DFT results

Ga2AlAs3 [#156], +1.6% isotropic strain within the (0001) plane / PET-OMAD-S+D3(BJ) (machine-learned potential) / energy relative to the unstrained structure: 5.337 meV per atom / mean in-plane stress σ∥ (positive = tensile): 2.354 GPa
WSeTe, sheet, +1% biaxial strain in its plane / r2SCAN+rVV10 (remark: doubtful) / E_vac − E_VBM: 5.5 eV
Sr2ScNbO6 [#38], -1.5% isotropic strain within the (010) plane / DFT (PBEsol) / unit-cell parameter a: 7.943 angstrom / b: 5.781 angstrom / unit-cell edge length c: 5.661 angstrom / ρ_calc: 5.226 g/cm^3 / ⟨dNN⟩: 2.086 angstrom / minimum first-shell distance around O: 1.908 angstrom
HfTaSi4 [#22] / PBE+SOC / D(E) averaged from about 0.2 eV below to about 0.2 eV above EF: 0.218 states/eV per atom
TaSSe [#187] / optB88-vdW / D(E) averaged from about 0.2 eV below to about 0.2 eV above EF: 0.813 states/eV per atom
calcium pernitride [#139] / AM05 / theoretical bandgap: 0.0 eV
Fe2CoPt [Cmcm] / DFT-LDA / net spin moment: 1.8 μB/atom
rhombohedral tetraaluminium tricarbide, +0.8% isotropic strain within the (0001) plane / PW91 (remark: doubtful) / effective mass of electrons: 0.35 mₑ
Mg2ScTa [#25], -2% isotropic strain within the (001) plane / DFT (PBEsol) / D(E) averaged from about 0.2 eV below to about 0.2 eV above EF: 1.048 states/eV per atom / energy relative to the unstrained structure: 4.385 meV per atom / mean in-plane stress σ∥ (positive = tensile): -1.897 GPa
Cu2CdZn2O5 [#160] / DFT-LDA / D(E) averaged from about 0.2 eV below to about 0.2 eV above EF: 0.577 states/eV per atom
FeCoNi [P3m1] / DFT (PBEsol) / net spin moment: 1.5 μB/atom; vs experiment: Fe0.333Co0.333Ni0.333 (alloy, Fm-3m): saturation moment per atom 1.702 μB (5 K, SQUID magnetometry)
InGaO3 [#155], -2.25% equibiaxial strain in (0001), other strain components zero / HSE06@PBE / theoretical Eg^dir: 3.385 eV; vs experiment: unstrained InGaO3 (β-Ga2O3 type, C2/m): band gap 3.3 eV (approximate)